DFT results

| formula | symmetry | system | functional | remark | result | measured |
|---|---|---|---|---|---|---|
| Sr3GeO5 | P4/ncc | no spin | r2SCAN | - | volume per atom 15.4 Å3/atom | - |
| Y$_4$MnN$_5$ | Pmmm, No. 47 | - | r2SCAN | - | ρ 5.85 g/cm^3; signed distance to the hull of all other phases (positive above) 65 meV/atom; cohesive energy E$_c$ 5.98 eV/atom; DOS at the Fermi level 0.17 per eV per atom | - |
| Ca$_2$FeRh$_4$B$_4$ | Fmmm, No. 69 | - | PBEsol | - | calculated E$_g$ 0.00 eV | - |
| HgGe$_2$Bi$_2$ | Pm, No. 6 | - | r²SCAN+rVV10 | - | formation enthalpy 0.04 eV/atom | - |
| AgGeSb$_2$ | Pm, No. 6 | - | r²SCAN+rVV10 | - | volume per atom 25.6 Å3/atom | - |
| YMgCu4 | P63mc | (10-10) surface | r2SCAN | - | E$_{surf}$ 1.37 J m-2 | - |
| La$_2$HfO$_4$ | C2/m, No. 12 | - | r2SCAN | - | ρ 6.99 g/cm^3; signed distance to the hull of all other phases (positive above) 58 meV/atom; cohesive energy E$_c$ 7.08 eV/atom; DOS at the Fermi level 0.00 per eV per atom | - |
| Nb$_2$SiO$_7$ | P4$_2$/mcm, No. 132 | - | r²SCAN+rVV10 | - | formation enthalpy -2.88 eV/atom | - |
| FeGa$_3$O$_6$ | R3m, No. 160 | - | r²SCAN+rVV10 | - | ρ 5.60 g/cm^3; signed distance to the hull of all other phases (positive above) 149 meV/atom; cohesive energy E$_c$ 5.01 eV/atom | - |
| RbLa$_2$C$_6$O$_6$N$_6$Cl | P6$_3$/m, No. 176 | - | r²SCAN+rVV10 | - | calculated E$_g$ 4.87 eV | - |
| W$_2$MnB$_4$ | Immm, No. 71 | - | r2SCAN | - | magnetization μ_0M (r2SCAN) 0.00 T | - |
| LiAlW2N4 | P-3m1 | - | r2SCAN | - | formation enthalpy -0.91 eV/atom | - |
| Ca$_2$MgMn$_2$P$_2$O$_2$(107) surface | I4/mmm, No. 139 | - | r2SCAN | - | E$_{surf}$ 1.15 J m-2 | - |
| BaTi$_3$Ga$_5$ | P2$_1$/m, No. 11 | - | r2SCAN | the magnetic order is undecided | largest atom-resolved magnetic moment 0.78 μ_B; spontaneous magnetization 0.03 T; abs(P(E$_F$)) 5 %; energy change from FM to the most stable non-FM ordering 0.0 meV per magnetic atom | - |
| Sr$_3$MgAs$_6$O$_{18}$I$_2$ | R3, No. 146 | - | r²SCAN+rVV10 | - | K$_0$ 59 GPa | - |
| SrMgTe2 | P-3m1 | - | HSE06 | - | calculated E$_g$ 2.14 eV | - |
| MgNi2Pd5 | P4/mmm | (112) surface | r2SCAN | - | E$_{surf}$ 1.44 J m-2 | - |
| Mg$_2$ZrO$_4$ | P2/c, No. 13 | - | r2SCAN | - | calculated E$_g$ 4.98 eV | - |
| TiGeO$_4$ | I4$_1$/a, No. 88 | - | HSE06 | - | calculated direct band gap 4.34 eV | - |
| calcite-type aluminum orthoborate | - | compare: mixture | LDA against the same mixture relaxed again | - | LDA energy relative to the mixture of competing phases -17 meV/atom | - |
| SrLuAgTe3 | Cmcm | - | an optimally tuned hybrid with spin-orbit coupling | - | calculated E$_g$ 1.52 eV | - |
| Ge$_3$WN$_6$ | Pm, No. 6 | - | r2SCAN | - | formation enthalpy -0.26 eV/atom | - |
| zincite (zinc oxide) | - | (10$\bar{1}$0) slab | r2SCAN | - | E$_{vac}$ − E$_{VBM}$ 5.87 eV | ionisation energy = 7.82 eV ((10-10) face) |
| hafnium oxide | P4$_2$/nmc, No. 137 | - | r²SCAN+rVV10 | - | magnetization M 0.00 μ_B/atom | - |
| TaV$_2$In | Fm$\bar{3}$m, No. 225 | - | r2SCAN | - | formation enthalpy -0.12 eV/atom | - |
| MoSbS$_4$ | P2$_1$/c, No. 14 | - | r²SCAN+rVV10 | - | ρ 4.25 g/cm^3; signed distance to the hull of all other phases (positive above) 46 meV/atom; cohesive energy E$_c$ 4.10 eV/atom | - |
| TiMo | Pm$\bar{3}$m, No. 221 | double counting: fixed, kelvin: 600 | PBEsol+DMFT at 600 K with a fixed double counting | - | relative DMFT spectral weight of the magnetic ions at the poorer gap edge (taken as 0 for no gap or a gap set by a wide band) 0.00 % | - |
| ordoñezite (zinc antimonate) | - | - | r2SCAN | - | ρ 6.60 g/cm^3; signed distance to the hull of all other phases (positive above) -117 meV/atom; cohesive energy E$_c$ 4.23 eV/atom | density = 6.64 g/cm³ (ordonezite) |
| AgGaSnO$_2$ | C2/m, No. 12 | - | r²SCAN+rVV10 | - | magnetization M 0.00 μ_B/atom | - |
| LiHfPtAl(111) surface | F$\bar{4}$3m, No. 216 | - | r2SCAN | may be polar | E$_{surf}$ 1.75 J m-2 | - |
| SnGeTe$_3$ | P$\bar{3}$1m, No. 162 | - | rev-vdW-DF2 | - | volume per atom 31.7 Å3/atom | - |
| Pd$_5$Ag$_2$Si$_3$ | Cmcm, No. 63 | - | r2SCAN | - | volume per atom 15.9 Å3/atom | - |